First-principles data

formula, symmetry, method, remark, volume [Å³/atom], experimental value
Cu₂ZrSi₂, #69, PET-OMAD-S (machine-learned potential), -, 14.0, -
Pd₂SrAs₂P₂, #71, OFR2, -, 21.0, -
Ni₅Pd₂Co₂, #12, hybrid DFT (HSE06), doubtful: the cell isn't fully relaxed, 12.7, -
Au₅MgSr, #119, DFT (r2SCAN), -, 20.2, -
SnBa₄Te₃S₁₂, #6, PET-OMat-S (machine-learned potential), -, 29.1, -
SrCaAg2F8, I422, DFT (r2SCAN), -, 14.6, -
In₂Te₃ (indium(III) telluride), #12, rev-vdW-DF2, -, 30.8, In2Te3 (F-43m): volume 35.18 Å³/atom (diffraction)
YLa₃Po₄, #221, DFT (r2SCAN), -, 35.6, -
RhZrAs, #216, PET-OMat-S (machine-learned potential), -, 18.9, -
Al₃Ga₂AgLi₃, #189, DFT (PBEsol), -, 15.8, -
Sb16Te5Se, P2/m, r2SCAN+rVV10, -, 31.4, -
Ni₂IrGe₂Si, #99, r2SCAN+rVV10, -, 13.5, -
Ni₉Nb₄Ti₂, #8, DFT (PBEsol), -, 12.9, -
Sc₄SiGe₃O₁₄, #1, DFT (PBEsol), -, 12.0, -
Ga₂WTi₂, #127, DFT (r2SCAN), -, 15.6, -
Ga₆InCd₂Zn₃Sr₃, #5, DFT (r2SCAN), -, 21.9, -
Zn4SiGe3O12, P-1, DFT (r2SCAN), -, 9.1, -
MgAg2SiTe3S, Cm, DFT (r2SCAN), -, 28.5, -
AuSnTa₆, #200, DFT (PBEsol), -, 17.8, -
AgCuInGaSe2Te2, C2, hybrid DFT (HSE06), -, 27.9, -
Au₈Ti, #139, EAM (force field), -, 17.2, -
AlGaSe₃, #12, MACE-MPA-0+D3(BJ) (machine-learned potential), -, 24.2, -
La3AuAl3Si2, P-62m, PET-OMat-S (machine-learned potential), -, 22.7, -
Ni₂HfTe₃, #12, DFT (r2SCAN), -, 23.3, -
Fe (iron), #191, SevenNet-l3i5 (machine-learned potential), -, 11.6, "Fe (Im-3m): volume 11.64 Å³/atom (10 K, diffraction)"
CoTe₂ (cobalt ditelluride), #12, SevenNet-0 (machine-learned potential), -, 22.4, CoTe2 (Pnnm): volume 21.60 Å³/atom (diffraction)
AlPt₂Pd, #123, DFT (PBEsol), -, 14.4, -
Sn₂Ge₃SeTe₄, #44, DFT (PBEsol), -, 27.2, -
LiNbSO, C2/m, DFT (PBEsol), -, 12.9, -
Ga₄Au₂Sr₃, #12, PET-OMat-S (machine-learned potential), -, 25.5, -
RbBaHgBi, F-43m, MACE-MPA-0+D3(BJ) (machine-learned potential), -, 37.7, -
PbSnCd₂P₄, #82, HSEsol, -, 25.4, -